Calculated properties

With HSE06 hybrid DFT, we obtain for HfVO4 (C2/m, monoclinic) a computed least direct gap of 3.18 eV and a computed band gap with spin-orbit coupling of 3.15 eV.
With HSE06 hybrid DFT, we obtain for MnZrO3 (R-3, rhombohedral) a computed least direct gap of 4.76 eV, a density of 5.26 g/cm³ and an energy above competing phases of 45 meV/atom.
Calculations on KPrMo2O8 (I-4) with HSE06 hybrid DFT (remark: 4f levels left out) yield a computed least direct gap of 4.93 eV and a computed band gap with spin-orbit coupling of 4.84 eV.
Calculations on BaNb2O6 (Pmma, orthorhombic) with HSE06 hybrid DFT yield a computed least direct gap of 3.90 eV. As measured, BaNb2O6 (C2221) has a band gap of 3.84 eV (powder, diffuse reflectance).